Simulation summary

Ir3Co (I4/mmm), -2% uniaxial strain along [001] by OFR2 → N(E) within ~0.2 eV of EF 1.106 states/eV per atom, ⟨vF⟩ 4.303 10⁵ m/s, spin polarisation in the vicinity of the Fermi level 1.05 %, highest spin moment of any atom 1.412 Bohr magnetons
Al4Se4TeS (Pmm2), -1.5% biaxial strain in the (100) plane by GW (G₀W₀@r2SCAN) → calculated Eg (direct) 3.835 eV
Sc2GeS (P3m1, trigonal) by r2SCAN meta-GGA → N(E) within ~0.2 eV of EF 0.573 states/eV per atom
InAl4Sb2As3 (I-4m2, tetragonal) by r2SCAN meta-GGA → E_f -0.41 eV/atom
Mo8Ir (I4/mmm, tetragonal) by MS0 (remark: doubtful: it includes the strain energy of another functional's geometry) → E_f 0.06 eV/atom
Al2TeS4 (C2/m, monoclinic), [010]–[100] shear strain: +4.5% by rev-vdW-DF2 → reciprocal of the direction-averaged inverse hole effective mass 0.841 m_0, elastic strain energy 1.171 meV atom⁻¹, shear stress component 0.356 GPa
Zr6CAs (R-3, rhombohedral) by HSE06 hybrid DFT → N(E) within ~0.2 eV of EF 0.304 states/eV per atom, G_VRH 40.39 GPa, isotropic Young's modulus in the Voigt–Reuss–Hill (VRH) scheme 108.4 GPa, elastic stiffness constant C11 181.1 GPa, elastic stiffness constant C12 83.53 GPa, elastic stiffness constant C13 75.29 GPa
MnFe8Co3Pt4 (P4mm, tetragonal) by HSE06 hybrid DFT (remark: doubtful: it includes the strain energy of another functional's geometry) → E_f -0.23 eV/atom
TiOBr (Pmmn, orthorhombic) by r2SCAN+rVV10 → bulk modulus K 43 GPa [experimental value: bulk modulus 33.7 GPa (orthorhombic layered oxyhalide, ambient-pressure phase, 300 K, synchrotron x-ray powder diffraction)]
UGeO4 (I41/amd, tetragonal) by SevenNet-l3i5 (machine-learned potential) (remark: without LO-TO splitting) → highest optical phonon frequency at Γ 711 cm⁻¹
YSc2InP (P4/mmm, tetragonal) by DFT (PBEsol) → E_f -0.77 eV/atom
CuV2O6 (Amm2) by MACE-MPA-0+D3(BJ) (machine-learned potential) → bulk modulus K 60 GPa